Computed values

DFT (PBE) run on pyrite-type palladium disulfide finished: near-Fermi-level density of states (DOS, window half-width ≈ 0.4 eV) = 0.596 states/eV per atom
DFT (PBEsol) run on rutile (titanium dioxide) (remark: without LO-TO splitting) finished: highest phonon wavenumber at q = 0 (without LO–TO splitting) = 797 1/cm [experiment: highest zone-centre phonon 826 cm⁻¹ (rutile, Raman-active B2g mode)]
HSE06@PBE run on K4AgAuBi2 (#12), biaxially strained by -1% in the (100) plane finished: calculated minimum direct band gap = 1.717 eV
DFT (PBE) run on CdMgCl4, ultrathin sheet finished: mean NN distance = 2.560 Å, thickness between the outermost atoms = 2.860 Å, a-axis lattice constant = 3.774 Å, unit cell dimension b = 6.583 Å, average of the 6 shortest interatomic distances from the Mg site = 2.546 Å
PBE+D3(BJ) run on HfSSe (#10), ε_biax = +2.25% in the (100) plane, all other strains zero finished: lowest Γ-point phonon frequency excluding acoustic modes (imaginary reported as negative) = 54.78 1/cm
DFT (PBEsol) run on B2 FeRh (Pm-3m) finished: longitudinal wave speed c_L in a polycrystal = 5.817 km s⁻¹, aggregate shear-wave velocity V_S = 2.927 km s⁻¹, elastic-constant Debye temperature T_D = 414.0 K
r2SCAN meta-GGA run on AlInMnNi (#123) finished: calculated band-gap energy = 0.00 eV
DFT (PBE) run on Al2O2Se (#139) finished: near-Fermi-level density of states (DOS, window half-width ≈ 0.2 eV) = 0.138 states/eV per atom
Stillinger-Weber (force field) run on ZnHgS2 (#115) (remark: without LO-TO splitting) finished: highest phonon wavenumber at q = 0 (without LO–TO splitting) = 442 1/cm
PET-MAD-S 1.6 (machine-learned potential) run on CuInSn2P4 (#82) finished: mean atomic volume = 23.4 Å^3/atom
DFT (PBEsol) run on HfAs (#225) finished: mean atomic volume = 19.3 Å^3/atom
PBE+D4 run on tetradymite-type Sb2SeTe2, +2.25% uniaxial strain parallel to [11-20] finished: mean atomic volume = 30.4 Å^3/atom [experiment: unstrained Sb2SeTe2 (R-3m): volume 30.32 Å³/atom (302 K, diffraction)]